Simulation summary

When W3O8 (Cmmm) is calculated with DFT (PBE), the enthalpy of formation is -2.06 eV per atom. In experiments on W3O8 (phase not stated), the formation enthalpy is -2270 kJ/mol. We ran LAK on Cd2SSe (R-3m) (remark: doubtful: it includes the strain energy of another functional's geometry) and found that its enthalpy of formation is -0.72 eV per atom. We ran HSE06@PBE on KBiTe2 (R-3m) (-0.8% biaxial strain in the (0001) plane) and found that its calculated energy gap is 1.66 eV. We ran HSE06@PBE on a sheet of WMoS4 and found that its calculated minimum direct band gap is 2.416 eV. When Ga2PBr (R3m) is calculated with PET-OMAD-S+D3(BJ) (machine-learned potential), the enthalpy of formation is -0.26 eV per atom. When an ultrathin sheet of WSSe is calculated with DFT (PBEsol), the cell length a is 3.209 Å, the lattice parameter b is 5.550 Å, the average nearest-neighbor distance ⟨dNN⟩ is 2.438 Å, the distance between the outermost atomic planes is 3.386 Å, the shortest center-to-vertex distance in the W coordination polyhedron is 2.394 Å and the longest W–X distance (X = first-shell neighbor) is 2.527 Å. When MgNbSc2 (Pmm2) (at 8 GPa) is calculated with DFT (PBE), the density of states N(E) averaged over approximately EF ± 0.2 eV is 1.130 states/eV per atom. When L12 PtCu3 is calculated with DFT-LDA, the density of states N(E) averaged over approximately EF ± 0.2 eV is 0.411 states/eV per atom. We ran HSE06 hybrid DFT on KCuVN2 (P-4m2) (-1.5% biaxial strain in the (001) plane) (remark: doubtful) and found that its net spin moment is 0.20 μB per atom. We ran r2SCAN meta-GGA on Si2N2O (Cmc21) (+2% biaxial strain in the (100) plane) and found that its E_strain is 8.700 meV per atom and its mean biaxial stress (tension positive) is 6.101 GPa. When Sn2S3Se (P3m1) (+0.5% biaxial strain in the (0001) plane) is calculated with optB88-vdW, the cell volume per atom is 24.8 Å^3/atom. We ran PBE0 on SrCaTi2O6 (Cmcm) and found that its calculated minimum direct band gap is 4.219 eV. We ran r2SCAN meta-GGA on NaSbTe2 (R-3m) and found that its cell volume per atom is 31.8 Å^3/atom. We ran SevenNet-l3i5 (machine-learned potential) on Ni2GaBi (Pmn21) (-1.5% uniaxial strain along [001]) and found that its cell volume per atom is 16.1 Å^3/atom. When HfZrSe4 (P-3m1) (+2% biaxial strain in the (0001) plane, other dimensions held) is calculated with PET-OMAD-S+D3(BJ) (machine-learned potential), the lowest ω_opt(Γ) (< 0 if imaginary) is 32.01 cm⁻¹. When AlBiO4 (P3221) (on the lattice of AlSbO4) is calculated with DFT (PBEsol) (remark: doubtful), the average ε∞ is 4.382 and the long-wavelength refractive index n∞ averaged over polarisation directions is 2.093. When rutile RuO2 (+1% uniaxial strain along [001]) is calculated with GFN1-xTB (tight binding), the cell volume per atom is 10.6 Å^3/atom. As measured, unstrained RuO2 (P42/mnm) has a volume of 10.45 Å³/atom (diffraction). We ran DFT (PBE) on an ultrathin sheet of MoS2 (on the lattice of MoSe2) and found that its ionization energy is 5.70 eV. We ran HSE06@PBE on cubic perovskite CsCdF3 (Pm-3m) and found that its calculated minimum direct band gap is 6.628 eV. We ran DFT (PBEsol) on NiAu (C2/m) (-1% biaxial strain in the (100) plane) and found that its cell length a is 9.332 Å, its lattice parameter b is 2.738 Å, its c is 4.437 Å, its volumetric mass density is 15.68 g/cm³, its average nearest-neighbor distance ⟨dNN⟩ is 2.524 Å and its shortest center-to-vertex distance in the Ni coordination polyhedron is 2.444 Å. We ran DFT (PBE) on NbAlN (P4/nmm) and found that its cell length a is 2.967 Å, its c is 9.007 Å, its volumetric mass density is 5.606 g/cm³ and its average nearest-neighbor distance ⟨dNN⟩ is 2.291 Å. We ran PET-MAD-S 1.6 (machine-learned potential) on Hg5S3Se2 (R3m) and found that its enthalpy of formation is -0.23 eV per atom. When K2CuCl4 (P4/mmm) (on the lattice of K2PdCl4) is calculated with r2SCAN meta-GGA, the net spin moment is 0.14 μB per atom. When Mo3ReS5Se3 (P3m1) (+1% uniaxial strain along [1-100]) is calculated with PBE+D3(BJ), the average Poisson strain is -0.206 %.